With LDA, we obtain for PdAu2Sn [P3m1] (at 8 GPa) (remark: doubtful) an average vF of 7.132 10⁵ m/s.

Calculations on L12 Fe3Pt [Pm-3m] with PBEsol (remark: doubtful) yield an average vF of 3.001 10⁵ m/s.

With PBEsol, we obtain for trigonal CaSi2 [P-3m1] (in the BaSi2 lattice) (remark: doubtful) an average vF of 6.000 10⁵ m/s.

With LDA, we obtain for CuPt [P-6m2] (on the lattice of NiPt) an average vF of 7.240 10⁵ m/s.

Calculations on hcp Ir (pressurized to 10 GPa) with WC (remark: doubtful) yield an average vF of 5.480 10⁵ m/s.

Calculations on trigonal WMoN2 [P3m1] with LDA (remark: doubtful) yield an average vF of 3.314 10⁵ m/s.

Calculations on Eu2SeTe [R-3m] (+1.6% biaxial strain in the (0001) plane) with PBE yield an average vF of 1.372 10⁵ m/s, a maximum local spin moment of 6.613 μB, a strain energy per atom of 2.800 meV/atom and a ⟨σ∥⟩ (tension positive) of 1.037 GPa.

In experiments on MnTe (P63/mmc), the ordered moment is 4.62 μB (for Mn, at 2 K, by neutron diffraction, on a single crystal). Calculations on α-MnTe [P63/mmc] (-3% isotropic strain within the (0001) plane) with PBE yield an average vF of 3.501 10⁵ m/s, a maximum local spin moment of 3.784 μB and a ⟨σ∥⟩ (tension positive) of -2.311 GPa.

With r2SCAN, we obtain for Heusler FeCo2Ge (pressurized to 10 GPa) an average vF of 9.357 10⁵ m/s and a maximum local spin moment of 3.070 μB.

Calculations on tetragonal RuPt2Ni [P4/mmm] (-2.4% uniaxial deformation along [110]) with PBE (remark: doubtful) yield an average vF of 2.670 10⁵ m/s.

Calculations on SiSn [Fm-3m] with PBEsol (remark: doubtful) yield an average vF of 12.93 10⁵ m/s.

Calculations on rhombohedral AgCuAl [R3m] with PBE yield an average vF of 9.625 10⁵ m/s.

Calculations on trigonal AlBNAs [P3m1] (in the AlBNP lattice) with rev-vdW-DF2 (remark: doubtful) yield an average vF of 10.12 10⁵ m/s.

Calculations on hexagonal LaAlGe [P-6m2] with PBE yield an average vF of 3.685 10⁵ m/s.

With PBE, we obtain for omega-phase Nb an average vF of 4.501 10⁵ m/s.

Calculations on tetragonal In2SbBi [P4mm] (pressurized to 6 GPa) with optB86b-vdW (remark: doubtful) yield an average vF of 7.480 10⁵ m/s.

With PBEsol, we obtain for tetragonal CoCu2In [P4/mmm] an average vF of 3.349 10⁵ m/s.

With PBEsol, we obtain for hexagonal LaSi2 [P6/mmm] (remark: doubtful) an average vF of 5.291 10⁵ m/s.

With WC, we obtain for Heusler Co2FeIn an average vF of 5.792 10⁵ m/s and a maximum local spin moment of 2.805 μB.

With PBE, we obtain for monoclinic AuSbS2 [C2/m] (remark: doubtful) an average vF of 7.899 10⁵ m/s.

With optB88-vdW, we obtain for cubic PtCu3 [Pm-3m] (remark: doubtful) an average vF of 6.122 10⁵ m/s.

Calculations on hexagonal ZrMoN2 [P-6m2] (+1% isotropic strain within the (10-10) plane) with r2SCAN (remark: doubtful) yield an average vF of 2.462 10⁵ m/s.

With PBE, we obtain for L12 Ni3Ge an average vF of 1.566 10⁵ m/s.

Calculations on trigonal Nb2CN [P3m1] with PBE (remark: doubtful) yield an average vF of 3.228 10⁵ m/s.